{"formula": "HfTiS4", "sg": "Cmmm", "case": "(010) surface, 8.4 Å film", "xc": "HSE", "electron affinity [eV]": 5.48}
{"formula": "orthorhombic perovskite SnCdO3(001) surface", "case": "film 5.6 angstroms in thickness", "observed": "bulk SnCdO3 (Pnma): band gap = 3.0 eV (powder)", "xc": "r2SCAN+D3(BJ)", "theoretical band gap [eV]": 1.26}
{"formula": "ZnPtY2", "sg": "#123", "case": "Al_{Zn} defect, 1 out of 8", "xc": "PET-OMat-S (machine-learned potential)", "substitution energy [eV]": -0.04}
{"formula": "TiP-type HfP", "sg": "#194", "case": "C_{P} defect (site 2 of 2), 1 out of 16", "xc": "GGA-PBEsol", "density of states within about 0.4 eV of the Fermi level [states/eV per atom]": 0.254}
{"formula": "MgAl2", "sg": "Cmmm", "case": "(010) surface, 12.6 Å film", "xc": "LDA", "remark": "doubtful: it includes the strain energy of another functional's geometry", "surface energy [J/m2]": 0.92}
{"formula": "TaAlLi4O6(010) surface", "sg": "#38", "case": "film 15.5 angstroms in thickness", "xc": "GGA-PBEsol", "ionization energy [eV]": 5.10}
{"formula": "MoSeTe", "sg": "#186", "case": "isolated sheet, 3 monolayers", "xc": "PET-OMat-S+D3(BJ) (machine-learned potential)", "cleavage energy [J/m2]": 0.62}
{"formula": "Mo2W(001) surface", "sg": "#69", "case": "film 20.0 angstroms in thickness", "xc": "LDA", "density of states within about 0.2 eV of the Fermi level [states/eV per atom]": 0.725}